Li2TiO3 (lithium titanium oxide) (No. 9) by PBE -> theoretical density 2.66 g/cm³, ΔE vs. competing phases 43 meV per atom, cohesive energy per atom 5.58 eV atom⁻¹ [experiment: Li2TiO3 (C2/c): density = 3.42 g/cm³]
Tl3Sb2Br9 (No. 150) by PBE -> net magnetic moment μ 0.00 Bohr magnetons per atom
RbCu2VSe4 (Ama2) by PBE -> theoretical density 4.51 g/cm³, ΔE vs. competing phases -47 meV per atom, cohesive energy per atom 3.68 eV atom⁻¹
LiSeCN (No. 62) by r2SCAN -> volume 16.8 Å3/atom
LiCuO2 (Fd-3m) by r²SCAN+rVV10 -> E_form -1.30 eV atom⁻¹
half-Heusler NbCoGe by PBE0 -> calculated E_gap 2.33 eV
Ca2CoTeO6 (P21/c) by r²SCAN+U -> max. atomic moment 2.62 μ_B, saturation magnetization 0.00 T, energy gain of the FM state over the most stable alternative spin configuration -4 meV per magnetic atom [experiment: ordered moment = 2.37 μB (for Co, at 2.2 K, by neutron diffraction, on a powder)]
CoNbO4 (cobalt niobium oxide) (No. 12) by r²SCAN, on the structure from r²SCAN+U, of the electrons alone, at long wavelengths -> r2SCAN refractive index 2.637, r2SCAN birefringence 0.539
Tl2BrCl (No. 109) by r²SCAN+rVV10 -> net magnetic moment μ 0.00 Bohr magnetons per atom
CuU3O10 (P-1) by r2SCAN -> net magnetic moment μ 0.00 Bohr magnetons per atom
Os2ZrSi (osmium zirconium silicide) (No. 225), no spin by r2SCAN -> E_form -0.45 eV atom⁻¹
TlBF4 (Fm-3m) by HSE06 -> calculated E_gap 5.19 eV
CsTlI4 (cesium thallium iodide) (No. 140) by r²SCAN+rVV10 -> E_form -0.69 eV atom⁻¹
Li2MgCo3O8 (lithium magnesium cobalt oxide) (No. 12) by r²SCAN+U -> theoretical density 4.27 g/cm³, ΔE vs. competing phases 94 meV per atom
Lu2RhAl2 intermetallic (No. 71) by PBE -> theoretical density 8.26 g/cm³, ΔE vs. competing phases 92 meV per atom, cohesive energy per atom 4.81 eV atom⁻¹, electronic DOS g(E_F) 0.55 per eV per atom
CsLuS2 (cesium lutetium sulfide) (No. 194) by r2SCAN -> high-frequency dielectric constant ε_∞ 4.71, frequency of the lowest Γ-point optical mode 35 cm⁻¹, highest Γ-point phonon frequency including LO–TO splitting 291 cm⁻¹